Calculated properties

formula; symmetry; case; experiment; functional; remark; result
PdTeSe; P3m1; S substituting for Se, 1 in 9; -; DFT-PBE; -; substitution energy E_sub 0.3 eV
copper aluminate spinel; -; -; -; DFT-PBE; -; max. atomic spin moment ms 0.626 Bohr magnetons
In8AlGaSb10; Cm; -; -; DFT-r2SCAN; -; "density ρ 5.466 g/cc; ⟨dNN⟩ 2.768 Å; length of lattice vector a 7.929 Å; unit-cell edge length b 22.88 Å; lattice constant c 7.929 Å; angle β between the conventional lattice vectors a and c 109.4 °"
(11-20) mercury surface; #191; 5.6 Å thick layer; -; DFT-PBEsol; -; ionization energy 4.3 eV
Sb2SSeI2; #31; substitutional lead impurity at the antimony site (PbSb) (5-fold site), substitution level 1/8; -; PBE+D3(BJ); -; "length of lattice vector a 4.065 Å; unit-cell edge length b 8.597 Å; lattice constant c 10.27 Å; average bond length at the dopant site (5 nearest neighbors) 3.044 Å; ΔV_atom/V_atom 0.338 %"
zirconium titanate; #4; -; -; PET-OMat-S (machine-learned potential); -; V/N 11 Å^3/atom
w-BN; P63mc; (11-20) surface, 10.2 Å film; BN (hexagonal (layered), P63/mmc): smallest direct gap 6.42 eV (film, 300 K, photocurrent excitation spectroscopy); DFT-r2SCAN; -; calculated minimum direct band gap 4.905 eV
sphalerite (zinc sulfide); -; neutral zinc vacancy (VZn), 32-atom host supercell, S-rich regime; -; PBEsol+D3(BJ); doubtful: it includes the strain energy of another functional's geometry; E_f 2.6 eV